compound; space group; system; method; remark; result; lab value
KNa2OPS3; Cm, monoclinic; +4.5% biaxial strain in (001), no Poisson relaxation; DFT (PBEsol); without LO-TO splitting; highest Γ-point phonon frequency 994 cm-1; -
Ca2ICl3; Cm; -; DFT (LDA); doubtful: it includes the strain energy of another functional's geometry; mixing energy relative to CaI2 and CaCl2 in the R-3m structure 13.21 meV/atom; -
MgCu2SiS4; I-42m; +2.25% biaxial strain in the (001) plane, other dimensions held; DFT (r2SCAN); -; "lowest ω_opt(Γ) (< 0 if imaginary) 82.23 cm-1; one-third of the trace of the high-frequency dielectric tensor 6.006; static refractive index n(0) averaged over directions 2.451"; -
intermetallic PtZnAg2; P-6m2, hexagonal; -; DFT (r2SCAN); -; ρ(300 K) 6 μΩ cm; -
BiCs2K2PZn; R3m, rhombohedral; -; SevenNet-0 (machine-learned potential); -; formation energy -0.4 eV per atom; -
CN4Na4Si; C2/m, monoclinic; -; PET-MAD-S 1.6 (machine-learned potential); -; lowest ω_opt(Γ) (< 0 if imaginary) 97.61 cm-1; -
calcium magnesium selenide CaMg3Se4; Cm, monoclinic; -2.4% [010] uniaxial strain; DFT (PBEsol); -; "lowest ω_opt(Γ) (< 0 if imaginary) 31.90 cm-1; one-third of the trace of the high-frequency dielectric tensor 4.639; static refractive index n(0) averaged over directions 2.154"; -
scandium rhodium platinum boride ScRh2PtB; P4/mmm, tetragonal; using the ScRh2NiB cell parameters; MS2; -; theoretical energy gap 0.0 eV; -
barium zinc oxide BaZnO2; Cmcm, orthorhombic; using the SrZnO2 cell parameters; r2SCAN+D3(BJ); -; theoretical energy gap 3.4 eV; -
manganese germanide Mn2Ge; P63/mmc, hexagonal; +0.5% (0001) biaxial strain; DFT (r2SCAN); -; relative change in the (0001) interplanar spacing -0.091 %; -
tin carbide Sn7C; Pmm2, orthorhombic; +1.5% [001] uniaxial strain; DFT (r2SCAN); -; "longest C bond length in the first coordination shell 2.424 Å; mean transverse strain ε_trans -0.477 %"; -
intermetallic W4CuAl3; P3m1, trigonal; -; HISS+SOC; -; theoretical energy gap 0.0 eV; -
Ba2FInO3; P4/nmm, tetragonal; -; DFT (r2SCAN); -; lowest ω_opt(Γ) (< 0 if imaginary) 41.69 cm-1; -
Br3H2ISc2; P3m1, trigonal; -; DFT (LDA); -; atomic volume 19 A^3/atom; -
RuPtAl2; P4/mmm; -; WC; -; "D(E) averaged from about 0.2 eV below to about 0.2 eV above EF 0.173 states/eV per atom; ⟨vF⟩ 7.445 10⁵ m/s"; -
gold selenide Au2Se; P-3m1, trigonal; -; HSE03; -; atomic volume 20 A^3/atom; -
intermetallic W2IrPt; Pmm2, orthorhombic; -; DFT (PBEsol); -; "D(E) averaged from about 0.2 eV below to about 0.2 eV above EF 0.474 states/eV per atom; ⟨vF⟩ 5.556 10⁵ m/s; G_Hill 196.9 GPa; VRH-averaged elastic modulus E 496.8 GPa; Drude ħω_p (rms average over x, y and z) 5.415 eV; orientationally averaged ρλ figure of merit 10.36 10⁻¹⁶ Ω m²"; -
SrCaCl2Br2; P-1; -; HSE12; -; theoretical energy gap 6.6 eV; -
barium bismuth oxide BaBi2O6; P-31m, trigonal; -; WC; doubtful: it includes the strain energy of another functional's geometry; formation energy -1.4 eV per atom; -
Co2MnNiB2; Fmm2; +1.5% shear strain between [001] and [100]; PBEsol+DMFT; -; "highest long-lived on-site d-electron moment in the paramagnetic (PM) phase 2.611 μ_B; largest instantaneous d-shell magnetic moment 3.017 μ_B"; -
BrF2Li; P63/mmc, hexagonal; -; CAM-B3LYP+SOC; -; theoretical minimum vertical band gap 5.310 eV; -
titanium cobalt selenide Ti6CoSe2; P-62m, hexagonal; -; DFT (r2SCAN); -; formation energy -0.7 eV per atom; -
S2Sc2Te; Immm, orthorhombic; +3% (100) biaxial strain; DFT (PBEsol); -; "energy difference ΔE with respect to the unstrained lattice 14.82 meV/atom; average in-plane stress (tensile positive) 3.353 GPa"; -
AuInSn; P42/mmc; -; DFT (PBEsol); -; "product of resistivity and electron mean free path along the c direction 13.77 10⁻¹⁶ Ω m²; energy relative to the F-43m phase -0.85 meV/atom"; -
lithium carbide LiC; Immm, orthorhombic; -; DFT (PBEsol); -; atomic volume 11 A^3/atom; volume = 11.99 Å³/atom (diffraction)
chromium gallium selenide CrGa2Se4; P-3m1, trigonal; using the CrGa2S4 cell parameters; hybrid DFT (HSE06); -; theoretical energy gap 0.0 eV; -
ordered HgSe0.25Te0.75; P-4m2, tetragonal; -; PET-MAD-S 1.6 (machine-learned potential); -; atomic volume 34 A^3/atom; -
trigonal Se; P3121; +1% uniaxial strain along [0001]; HSE06+D3(BJ); -; theoretical minimum vertical band gap 1.531 eV; unstrained Se (P3221): smallest direct gap = 1.95 eV (at an unstated temperature)
yttrium scandium indium nitride Y2ScInN4; P4/mmm, tetragonal; -; r2SCAN+D3(BJ); -; effective mass of electrons 0.08 mₑ; -
magnesium strontium antimonide MgSr2Sb2; P-3m1, trigonal; -; DFT (PBEsol); -; lowest ω_opt(Γ) (< 0 if imaginary) 64.09 cm-1; -
nickel tin oxide Ni2SnO4; Fd-3m, cubic; using the Ni2GeO4 cell parameters; hybrid DFT (HSE06); -; max. atomic spin moment ms 1.712 μ_B; -
AsTeY; P4/nmm, tetragonal; using the ScAsTe cell parameters; hybrid DFT (HSE06); without LO-TO splitting; highest Γ-point phonon frequency 234 cm-1; -